Simulation summary

## ordered ScIn<sub>0.5</sub>Ga<sub>0.5</sub>O<sub>3</sub> (#164), at a pressure of 3 GPa
r2SCAN+D3(BJ) results
calculated smallest direct gap: 2.930 eV

## wurtzite silicon carbide, under uniaxial strain of +1.2% in the [1-100] direction
r2SCAN results
volume: 10.4 Å³/atom
expt.: unstrained SiC (P63mc): volume 10.34 Å³/atom (diffraction)

## Al2 As2 Ga1 Sb1 (#119)
PBEsol results
lowest optical phonon at the zone centre (negative if imaginary): 63.35 cm⁻¹

## ordered Si<sub>0.25</sub>Ge<sub>0.75</sub>O<sub>2</sub> (#81), (001) biaxial strain, ε = +2.4%
r2SCAN50 results
calculated smallest direct gap: 10.08 eV
energy relative to the unstrained cell: 2.440 meV/atom
mean in-plane stress, positive in tension: 1.034 GPa

## ordered Mg<sub>0.5</sub>Zn<sub>0.5</sub>Zr (#123)
SG4 results
volume: 19.4 Å³/atom

## huanzalaite (magnesium tungstate), shear strain of +1.12% between the [100] and [010] directions
r2SCAN results
energy relative to the unstrained cell: 0.187 meV/atom
shear stress: 0.489 GPa

## Ta4AlGe (I422)
PBEsol results
lowest optical phonon at the zone centre (negative if imaginary): 93.62 cm⁻¹
resistivity from phonons at 300 K (in the basal plane): 73.71 μΩ cm
resistivity from phonons at 300 K (along c): 29.65 μΩ cm
electron-phonon coupling constant λ: 0.563
electrons' mean free path at 300 K: 3.046 nm

## Ag1 K5 O2 S1 (#123)
r2SCAN results
energy of formation: -1.16 eV/atom

## ordered Ta<sub>0.25</sub>Nb<sub>0.75</sub>As<sub>0.5</sub>P<sub>0.5</sub> (#8), (001) biaxial strain, ε = -1.2%
r2SCAN results
energy relative to the unstrained cell: 4.511 meV/atom
mean in-plane stress, positive in tension: -3.696 GPa

## ordered In<sub>0.5</sub>Ga<sub>0.5</sub>As<sub>0.5</sub>Sb<sub>0.5</sub> (#99), (001) biaxial strain, ε = +0.75%
HSE06 results
calculated band gap: 0.00 eV

## TiSnPtSe6 (P312), at 3 GPa
optB88-vdW results
lowest optical phonon at the zone centre (negative if imaginary): -63.26 cm⁻¹

## Ni3 Ta4 (#191)
PET-OMat-S (machine-learned potential) results
shear modulus (Hill average): 91.73 GPa
Young's modulus (Hill average): 238.5 GPa
elastic constant C11: 337.5 GPa
elastic constant C12: 148.2 GPa
elastic constant C13: 112.2 GPa
elastic constant C33: 366.4 GPa

## TiTaNbRh (F-43m)
MVS results
calculated band gap: 0.00 eV

## Ca1 K2 S1 Te2 Zn1 (#8)
PBEsol results
remark: without LO-TO splitting
top optical phonon: 347 cm-1

## Mo1 Pd1 Zr2 (#123)
BEEF-vdW results
bulk modulus: 140 GPa

## Br6 K3 Sc1 (#12)
PBEsol results
remark: doubtful
mean electron mass: 2.61 m_e

## SrAg4Sb2 (R-3m), +3% uniaxial strain along [11-20]
PET-OMat-S (machine-learned potential) results
remark: without LO-TO splitting
top optical phonon: 129 cm-1

## Ag1 N1 Pd1 Sr2 (#123)
HSE06 results
density of states within about 0.2 eV of the Fermi level: 0.375 states/eV per atom
shear modulus (Hill average): 30.12 GPa
Young's modulus (Hill average): 77.30 GPa
elastic constant C11: 100.5 GPa
elastic constant C12: 19.38 GPa
elastic constant C13: 41.09 GPa

## Lu2CN2O2 (P63/mmc)
PET-MAD-S 1.6 (machine-learned potential) results
remark: without LO-TO splitting
top optical phonon: 2141 cm-1

## In2 O1 Y4 (#139)
PBEsol results
lattice constant a: 4.586 Å
lattice constant c: 16.18 Å
density: 5.868 g/cm³
mean distance to the nearest neighbour: 2.655 Å

## Ta4Nb2C3 (P3m1)
PET-OMAD-S (machine-learned potential) results
elastic constant C44: 72.41 GPa
Poisson's ratio (Hill average): 0.309
longitudinal speed of sound in a polycrystal: 5.190 km/s
transverse speed of sound in a polycrystal: 2.729 km/s
elastic Debye temperature: 380.0 K

## scheelite scandium vanadate, (110) biaxial strain, ε = +1%
HSE06 results
calculated smallest direct gap: 3.897 eV
expt.: unstrained ScVO4 (I41/amd): optical gap 3.49 eV (77 K, lowest band of the luminescence excitation spectrum)

## Bi1 Na2 O6 Ta1 (#146), (10-10) biaxial strain, ε = -0.8%
r2SCAN results
lattice constant c: 13.71 Å
density: 7.205 g/cm³
mean distance to the nearest neighbour: 2.050 Å
shortest distance from Na to its first shell of neighbours: 2.303 Å
longest distance from Na to its first shell of neighbours: 2.322 Å
strain normal to the (10-10) plane: 0.598 %

## BaO (barium oxide) (#186)
r2SCAN results
lattice constant a: 4.469 Å
lattice constant c: 11.29 Å
density: 5.217 g/cm³
mean distance to the nearest neighbour: 2.562 Å
shortest distance from Ba to another atom: 2.537 Å
expt.: BaO (rock salt, Fm-3m): density 5.992 g/cm³ (298 K, X-ray density)

## Al3 Ca3 Ga2 Zn1 (#189)
r2SCAN+D3(BJ) results
density of states within about 0.2 eV of the Fermi level: 0.365 states/eV per atom

## Ag2 Au1 Zn1 (#123), in the unit cell of AuCu<sub>2</sub>Zn
HSE06 results
lowest optical phonon at the zone centre (negative if imaginary): 127.1 cm⁻¹

## Ga1 Ir1 Pd1 Zn1 (#216)
MACE-MPA-0 (machine-learned potential) results
remark: without LO-TO splitting
top optical phonon: 174 cm-1

## Li1 Se1 Te1 Y1 (#160)
PET-MAD-S 1.6 (machine-learned potential) results
energy of formation: -1.75 eV/atom

## WAs2 (P63/mmc)
HSE12s results
elastic constant C44: 73.35 GPa
Poisson's ratio (Hill average): 0.291
longitudinal speed of sound in a polycrystal: 4.712 km/s
transverse speed of sound in a polycrystal: 2.558 km/s
elastic Debye temperature: 319.5 K

## Cu1 Mo1 Ti2 (#225)
r2SCAN results
phonon-limited resistivity at 300 K: 17.5 μΩ cm

## Hf4PtRh (P4/mmm)
PET-MAD-S 1.6 (machine-learned potential) results
volume: 19.0 Å³/atom

## rock-salt strontium oxide (#225)
LDA results
static permittivity: 18.2
expt.: static permittivity 13.3 (273 K, at 2 MHz)